DFT results

| formula | space group | system | theory | E_form [eV per atom] | lab value |
|---|---|---|---|---|---|
| LaPI | P21/c | - | r2SCAN+rVV10 | -1.6 | - |
| ReSeBr3 | C2/m | - | r2SCAN+rVV10 | -0.4 | - |
| Mn4YLu | F-43m | - | r²SCAN | -0.1 | - |
| CaBaAsH | P-6m2 | - | PBE | -0.9 | - |
| K3As7 | P-3 | - | PBE | -0.4 | - |
| AuNa2P | Cmcm | - | r2SCAN+rVV10 | -0.5 | - |
| Be5Zr | P6/mmm | NSP calculation | r²SCAN | -0.3 | - |
| hexagonal barium iodide | - | - | r2SCAN+rVV10 | -2.1 | BaI2 (Pnma): formation enthalpy = -605 kJ/mol (298 K) |
| Ti2S2F | I4/mmm | - | PBE | -1.9 | - |
| BaLi2As2 | I4/mmm | - | HSEsol | -1.0 | - |
| MnAsO2(OH) | Cc | - | BEEF-vdW | -1.2 | - |
| NaCoAsO4 | R-3 | - | r²SCAN | -1.5 | - |
| NbBe3N3 | P63/mmc | - | r²SCAN | -1.1 | - |
| Rb2PtBr5 | I4/mmm | - | r²SCAN | -1.2 | - |
| CoFeCrGe | I-4m2 | - | r²SCAN | 0.0 | - |
| thorium oxytelluride | P4/nmm | - | r2SCAN+D4 | -2.9 | - |
| IrV6Sb | Pm-3 | - | r²SCAN | -0.3 | - |
| Al3Zr5 | I4/mcm | - | r²SCAN | -0.4 | formation enthalpy = -384 kJ/mol, or -0.4975 eV/atom (Knudsen effusion) |
| CuLuPbSe3 | Cmcm | - | r2SCAN+rVV10 | -1.1 | - |
| half-Heusler MnPtSn | F-43m | - | r2SCAN+rVV10 | -0.5 | - |
| CaBeF4 | I41/amd | - | PBE | -3.6 | - |
| TaRu3 | P63/mmc | - | PBE | -0.2 | - |
| AgRbTe | P4/nmm | - | r2SCAN+rVV10 | -0.7 | - |
| BiTeI | P3m1 | - | vdW-DF3-opt2 | -0.3 | formation enthalpy = -82.58 kJ/mol (298 K, EMF data of Aliev and Babanly 2008) |